DFT results

[r²SCAN] Ag2AlCu [P4mm], (110)-oriented surface, 6.4 Å thick: work function = 4.38 eV
[HSE06] HfZrNb2Sn2 [I4mm], (100) surface, 8.0 Å film: work function = 4.27 eV
[HISS] CoGePt, (010)-oriented film, ca. 9 Å thick, in the ordered crystal's own setting, outermost Co sites occupied by Ni (remark: doubtful): work function = 5.01 eV
[HSE06] IrRh [Pmmn], (010)-oriented surface, 11.4 Å thick: work function = 5.48 eV
[BEEF-vdW] Au3La3Mg2Sn [Amm2], (010)-oriented surface, 6.5 Å thick: work function = 3.16 eV
[HSE06] AlCa6Ga [I4/mmm], (100)-oriented surface, 13.1 Å thick: work function = 3.01 eV
[r²SCAN] GaN, (110)-oriented film, thickness ≈ 8 Å, In substituted for the outermost Ga: work function = 3.88 eV
[SG4] alpha-FeSi2, (101)-oriented surface, 7.1 Å thick: work function = 4.52 eV [experimental value: FeSi2 (Cmce): work function 4.7 eV (film, ultraviolet photoelectron spectroscopy)]